{"formula": "V2WNb", "sg": "No. 225", "xc": "PET-OMat-S (machine-learned potential)", "longitudinal wave velocity of the polycrystalline aggregate [km s⁻¹]": 4.697, "speed of sound (shear waves, polycrystal) [km s⁻¹]": 1.513, "Debye temperature from elastic constants [K]": 206.8}
{"formula": "zincblende SiGe", "sg": "No. 216", "xc": "GFN1-xTB (tight binding)", "longitudinal wave velocity of the polycrystalline aggregate [km s⁻¹]": 5.962, "speed of sound (shear waves, polycrystal) [km s⁻¹]": 3.288, "Debye temperature from elastic constants [K]": 382.9}
{"formula": "PdNi", "sg": "P-6m2", "xc": "PBEsol", "longitudinal wave velocity of the polycrystalline aggregate [km s⁻¹]": 5.209, "speed of sound (shear waves, polycrystal) [km s⁻¹]": 2.448, "Debye temperature from elastic constants [K]": 351.1}
{"formula": "Pb3GeSe4", "sg": "No. 221", "xc": "PET-MAD-S 1.6 (machine-learned potential)", "longitudinal wave velocity of the polycrystalline aggregate [km s⁻¹]": 3.349, "speed of sound (shear waves, polycrystal) [km s⁻¹]": 1.829, "Debye temperature from elastic constants [K]": 199.8}
{"formula": "antifluorite Mg2Sn", "sg": "Fm-3m", "measured": "Debye temperature = 340 K (from elastic constants, from measured elastic constants)", "xc": "r2SCAN", "longitudinal wave velocity of the polycrystalline aggregate [km s⁻¹]": 5.111, "speed of sound (shear waves, polycrystal) [km s⁻¹]": 3.143, "Debye temperature from elastic constants [K]": 349.3}
{"formula": "spinel CdAl2Se4", "xc": "PET-OMat-S (machine-learned potential)", "longitudinal wave velocity of the polycrystalline aggregate [km s⁻¹]": 4.502, "speed of sound (shear waves, polycrystal) [km s⁻¹]": 2.301, "Debye temperature from elastic constants [K]": 267.7}
{"formula": "CdSc2O4", "sg": "No. 227", "xc": "SevenNet-0 (machine-learned potential)", "longitudinal wave velocity of the polycrystalline aggregate [km s⁻¹]": 6.557, "speed of sound (shear waves, polycrystal) [km s⁻¹]": 3.300, "Debye temperature from elastic constants [K]": 463.6}
{"formula": "C15b Be5Au", "xc": "CHGNet 0.3.0 (machine-learned potential)", "longitudinal wave velocity of the polycrystalline aggregate [km s⁻¹]": 4.861, "speed of sound (shear waves, polycrystal) [km s⁻¹]": 2.197, "Debye temperature from elastic constants [K]": 346.7}
{"formula": "Mo", "sg": "No. 225", "measured": "Mo (Im-3m): longitudinal speed of sound = 6475 m/s (293 K), Debye temperature = 380 K (approximate value); Mo (bcc, Im-3m): transverse speed of sound = 3350 m/s", "xc": "EAM (force field)", "remark": "doubtful: the cell is unstable against strain in DFT", "longitudinal wave velocity of the polycrystalline aggregate [km s⁻¹]": 4.747, "speed of sound (shear waves, polycrystal) [km s⁻¹]": 2.421, "Debye temperature from elastic constants [K]": 311.2}
{"formula": "Ta2MoLi", "sg": "Fm-3m", "xc": "PET-OMAD-S (machine-learned potential)", "longitudinal wave velocity of the polycrystalline aggregate [km s⁻¹]": 4.443, "speed of sound (shear waves, polycrystal) [km s⁻¹]": 2.128, "Debye temperature from elastic constants [K]": 284.6}
{"formula": "B1 InN", "measured": "InN (P63mc): Debye temperature = 660 K (calorimetric, fit over narrow temperature range, heat capacity Debye fit)", "xc": "PBE", "longitudinal wave velocity of the polycrystalline aggregate [km s⁻¹]": 5.920, "speed of sound (shear waves, polycrystal) [km s⁻¹]": 3.409, "Debye temperature from elastic constants [K]": 479.9}
{"formula": "wurtzite AlN", "sg": "No. 186", "measured": "longitudinal speed of sound = 10.4 km/s, transverse speed of sound = 6333 m/s (wurtzite), Debye temperature = 967 K (from elastic constants, from the measured elastic constants of Gerlich)", "xc": "PBEsol+D3", "longitudinal wave velocity of the polycrystalline aggregate [km s⁻¹]": 10.48, "speed of sound (shear waves, polycrystal) [km s⁻¹]": 6.019, "Debye temperature from elastic constants [K]": 911.4}
{"formula": "fcc Ti", "measured": "Ti (P63/mmc): longitudinal speed of sound = 6130 m/s (293 K), transverse speed of sound = 3125 m/s, or 3.125 km/s (298 K), Debye temperature = 420 K (low-temperature value)", "xc": "rev-vdW-DF2", "longitudinal wave velocity of the polycrystalline aggregate [km s⁻¹]": 5.846, "speed of sound (shear waves, polycrystal) [km s⁻¹]": 2.720, "Debye temperature from elastic constants [K]": 354.5}
{"formula": "antiperovskite ZnCNi3", "xc": "MACE-MPA-0 (machine-learned potential)", "longitudinal wave velocity of the polycrystalline aggregate [km s⁻¹]": 5.871, "speed of sound (shear waves, polycrystal) [km s⁻¹]": 2.956, "Debye temperature from elastic constants [K]": 449.4}
{"formula": "BaCaSn2O6", "sg": "Fm-3m", "xc": "MACE-MPA-0 (machine-learned potential)", "longitudinal wave velocity of the polycrystalline aggregate [km s⁻¹]": 6.525, "speed of sound (shear waves, polycrystal) [km s⁻¹]": 3.761, "Debye temperature from elastic constants [K]": 515.0}
{"formula": "Ca2TiMnO6", "sg": "No. 225", "xc": "SevenNet-0 (machine-learned potential)", "remark": "not the ground state", "longitudinal wave velocity of the polycrystalline aggregate [km s⁻¹]": 7.918, "speed of sound (shear waves, polycrystal) [km s⁻¹]": 4.462, "Debye temperature from elastic constants [K]": 658.6}